Simulation summary

formula  space group  system  functional  remark  result  expt.
IrPtCu6  P-6m2  -  MACE-MPA-0 (machine-learned potential)  without LO-TO splitting  top zone-centre optical mode 226 cm⁻¹  -
In2GaSb2P  Imm2  -  MACE-MPA-0 (machine-learned potential)  -  min. optical phonon freq. at Γ (imag. as negative) 44.44 cm⁻¹  -
NaBiZr2O6  R3  -  DFT (r2SCAN)  -  calculated minimum direct energy gap 3.733 eV  -
AlIn2GaN2As2  P2  -  DFT (PBE)  -  cell volume per atom 19.2 Å3/atom  -
VPt2Se6  C2/m  -  PBE+D3(BJ)  -  cell volume per atom 20.0 Å3/atom  -
Fe2Co2Ni  R3m  -  LDA (VWN)  -  total magnetic moment per atom 1.59 μB/atom  -
Ta4Al3Ru  Im-3m  on the lattice of Sc4Al3Ru  PET-OMat-S (machine-learned potential)  -  second-order elastic constant C11 13.13 GPa; second-order elastic constant C12 163.2 GPa; second-order elastic constant C44 4.16 GPa  -
Zn2HfSiO6  R3  -  SevenNet-0 (machine-learned potential)  -  GH 93.90 GPa; Hill Young's modulus EH 247.2 GPa; second-order elastic constant C11 394.1 GPa; second-order elastic constant C12 188.0 GPa; second-order elastic constant C13 149.5 GPa; second-order elastic constant C33 289.6 GPa  -
Bi2TeSe  P3m1  -  PBE+D3(BJ)  -  cell volume per atom 31.3 Å3/atom  -
PdTe2  -  isolated sheet  DFT (PBEsol)  -  electron affinity χ 3.89 eV  -
Li3PSeS3  Amm2  -  DFT (LDA)  doubtful  electron effective mass 0.84 m_e  -
perovskite Sc3AlN  -  at the lattice parameters of Sc3InN  DFT (LDA)  -  bulk modulus B 111 GPa  -
Ba2FeNbO6  Amm2  -  SevenNet-0 (machine-learned potential)  without LO-TO splitting  top zone-centre optical mode 644 cm⁻¹  -
ZrO2  Pnma  -  MACE-MPA-0 (machine-learned potential)  -  cell volume per atom 15.3 Å3/atom  ZrO2 (P21/c): volume = 11.70 Å³/atom (diffraction)
BAs  P-6m2  -  DFT (LDA)  without LO-TO splitting  top zone-centre optical mode 853 cm⁻¹  BAs (zinc blende, F-43m): highest zone-centre phonon = 697.7 cm⁻¹ (single crystal, Raman spectroscopy)
HgZnTe2  P-4m2  -4.5% uniaxial strain along [001]  DFT (PBE)  -  cell volume per atom 32.4 Å3/atom  -
ZrHfO4  R-3m  -  DFT (PBEsol)  -  calculated bandgap energy 3.43 eV  -
PtPdNi2Si4  Pm  +1.2% biaxial strain in the (100) plane  DFT (PBEsol)  -  longest Pt–X distance (X = first-shell neighbor) 2.870 angstrom; (100) out-of-plane strain -0.984 %  -
RhCu  P-6m2  -  DFT (r2SCAN)  -  cell volume per atom 12.9 Å3/atom  -
elpasolite Rb2KVF6  -  -  DFT (PBEsol)  doubtful  maximum site-projected spin moment 1.497 Bohr magnetons  -
MnSb2F12  -  isolated sheet, uniaxial strain of +1.5% in the sheet plane, transverse to the shortest primitive vector, no Poisson relaxation  DFT (PBEsol)  -  electron affinity χ 6.18 eV  -
In2Al2P3Sb  Amm2  -  DFT (r2SCAN)  doubtful: it includes the strain energy of another functional's geometry  ΔHf -0.41 eV/atom  -
Ca3TiCAs2  P-6m2  -  DFT (PBE)  -  unit-cell edge length a 3.767 angstrom; c 13.16 angstrom; density 3.389 g/cc; average nearest-neighbor distance ⟨dNN⟩ 2.633 angstrom  -
BaSrHf2O6  Cmmm  -  DFT (PBEsol)  -  reciprocal of the direction-averaged inverse hole effective mass 1.213 m_e  -
Si2GeSn  Pmm2  +4.5% [100]/[001] shear strain  DFT (r2SCAN)  doubtful: the gap is so narrow that the bands may be crossed or inverted  calculated minimum direct energy gap 0.540 eV  -
Hf2ZrTiO8  I-42m  -  DFT (LDA)  -  calculated minimum direct energy gap 3.458 eV  -
VZrSe4  -  isolated sheet, under an in-plane biaxial strain of +2.4%  DFT (PBEsol)  -  density of states N(E) averaged over approximately EF ± 0.2 eV 0.624 states/eV per atom; spin polarization ratio near the Fermi energy 87.80 %; maximum site-projected spin moment 1.172 Bohr magnetons  -
Cu2CoSnSe4  C2  +1% biaxial strain in the (001) plane  DFT (PBE)  -  total magnetic moment per atom 0.00 μB/atom  -
La2Co3Cu3  Pmmm  -  DFT (PBEsol)  doubtful: it includes the strain energy of another functional's geometry  ΔHf 0.23 eV/atom  -
CoNi3Si8  I4/mmm  -  SevenNet-l3i5 (machine-learned potential)  -  ΔHf -0.40 eV/atom  -
Cu2ClBr  P3m1  under biaxial strain of +1.6% in the (0001) plane, other dimensions fixed  GFN1-xTB (tight binding)  -  electron effective mass 0.40 m_e  -
MoSn4S10  P-3m1  pressurized to 6 GPa  rVV10  -  unit-cell edge length a 3.589 angstrom; c 27.05 angstrom; density 4.905 g/cc; average nearest-neighbor distance ⟨dNN⟩ 2.550 angstrom; minimum first-shell distance around Sn 2.564 angstrom; longest Sn–X distance (X = first-shell neighbor) 2.565 angstrom  -